formula & space group & system & functional & remark & result & measured \\
\hline
OsSr3O6 & P21/c, monoclinic & - & DFT-r2SCAN & - & mass per unit volume 6.22 g/cc; ΔE vs. competing phases 17 meV/atom; cohesive energy 5.49 eV atom⁻¹ & - \\
CoReSi & Imma, orthorhombic & - & DFT-r2SCAN & - & formation energy per atom -0.26 eV atom⁻¹ & - \\
CrScSi & Pnma, orthorhombic & - & DFT-PBE & - & formation energy per atom -0.51 eV atom⁻¹ & - \\
PdBaTe & F-43m, cubic & - & DFT-PBE & - & mass per unit volume 6.70 g/cc; ΔE vs. competing phases 197 meV/atom; cohesive energy 3.69 eV atom⁻¹ & - \\
Be2BC & R-3m, rhombohedral & - & DFT-PBE & - & net spin moment 0.00 μB per atom & - \\
BaSiF6 & F-43m, cubic & - & DD-RSH-CAM with spin-orbit coupling & - & calculated Eg 14.92 eV & - \\
Rh3BaAs2 & P6/mmm, hexagonal & - & DFT-r2SCAN & - & net spin moment 0.00 μB per atom & - \\
CsLiNb2O6 & P-3 & - & r²SCAN+rVV10 & - & B0 56 GPa & - \\
YSc(OH)6 & R-3 & - & r²SCAN+rVV10 & - & formation energy per atom -2.11 eV atom⁻¹ & - \\
Te6ICl2 & Cm, monoclinic & - & r²SCAN+rVV10 & - & atomic volume 34.3 Å^3/atom & - \\
LiGdW2O8 & I-4 & - & r²SCAN+U & the magnetic order is undecided & largest atom-resolved magnetic moment 6.89 Bohr magnetons; volume magnetization μ0M 0.54 T; energy gain of the FM state over the most stable alternative spin configuration 0.0 meV per magnetic atom & - \\
FeCl2·2H2O & C2/m, monoclinic & - & r²SCAN+U+rVV10 & - & net spin moment 0.00 μB per atom & saturation moment per atom 0.4722 μB (in a saturating field, 4 K, static-field magnetization) \\
SmAsTe & Pnma, orthorhombic & - & DFT-PBEsol & - & f → unoccupied band transition energy within Hubbard-I 6.3 eV & - \\
Tl3As2Cl9 & P-3m1, trigonal & - & r²SCAN+rVV10 & - & atomic volume 26.7 Å^3/atom & - \\
CrO2(OH) & P1 & - & DFT-HSE06 & - & calculated Eg 3.03 eV & - \\
Sr3SiO5 & P4/ncc, tetragonal & spin polarisation off & DFT-r2SCAN & - & atomic volume 14.5 Å^3/atom & Sr3SiO5 (P4/ncc): volume 14.32 Å³/atom (diffraction) \\